First-principles data

When the Gd-Hg-Cd compound GdHgCd (No. 194) is calculated with MACE-MPA-0 (machine-learned potential) (remark: without LO-TO splitting), the highest zone-center phonon frequency is 136 cm⁻¹. When BaCaSn<sub>2</sub>O<sub>6</sub> (barium calcium tin oxide) (No. 123) is calculated with rigid-ion Morse (force field) (remark: without LO-TO splitting), the highest zone-center phonon frequency is 790 cm⁻¹. When K2MgH4 (I4/mmm) is calculated with GGA-PBEsol (remark: without LO-TO splitting), the highest zone-center phonon frequency is 1192 cm⁻¹. When Ta<sub>2</sub>NbP<sub>3</sub> (tantalum niobium phosphide) (No. 156) is calculated with PET-OMat-S (machine-learned potential) (remark: doubtful: it relaxed to a cell whose proportions differ from the given one's by over 8%; without LO-TO splitting), the highest zone-center phonon frequency is 436 cm⁻¹. When MoOS (No. 216) (under +3.6% shear between [001] and [110]) is calculated with GGA-PBE (remark: without LO-TO splitting), the highest zone-center phonon frequency is 389 cm⁻¹. We ran GGA-PBEsol on HfTaC<sub>2</sub> (hafnium tantalum carbide) (No. 123) (remark: without LO-TO splitting) and found that its highest zone-center phonon frequency is 640 cm⁻¹. When GaAlSbBi (P3m1) (+0.75% biaxial strain in the (0001) plane) is calculated with PET-OMat-S (machine-learned potential) (remark: without LO-TO splitting), the highest zone-center phonon frequency is 291 cm⁻¹. When LiF (Fm-3m) (+1% biaxial strain in the (001) plane, other dimensions held) is calculated with RPBE+D3 (remark: without LO-TO splitting), the highest zone-center phonon frequency is 253 cm⁻¹. In experiments on unstrained LiF (Fm-3m), the highest zone-centre phonon is 305.2 cm⁻¹. We ran PET-OMat-S (machine-learned potential) on the Li-Pd-Au-Al compound LiPd<sub>4</sub>AuAl<sub>2</sub> (No. 166) (remark: without LO-TO splitting) and found that its highest zone-center phonon frequency is 450 cm⁻¹. We ran rev-vdW-DF2 on BN (No. 187) (ε<sub>biax</sub> = -1.6% in the (0001) plane) (remark: without LO-TO splitting) and found that its highest zone-center phonon frequency is 1435 cm⁻¹. In the lab, unstrained BN (hexagonal, AA' stacking, P63/mmc) shows a highest zone-centre phonon of 1366 cm⁻¹ (Raman spectroscopy). When ordered Sn<sub>2.5</sub>Ge<sub>1.5</sub>C (No. 8) is calculated with PET-MAD-S 1.6 (machine-learned potential) (remark: without LO-TO splitting), the highest zone-center phonon frequency is 567 cm⁻¹. When a 2D sheet of SnO (tin oxide) (+1% in-plane biaxial strain) is calculated with SevenNet-0 (machine-learned potential) (remark: without LO-TO splitting), the highest zone-center phonon frequency is 390 cm⁻¹.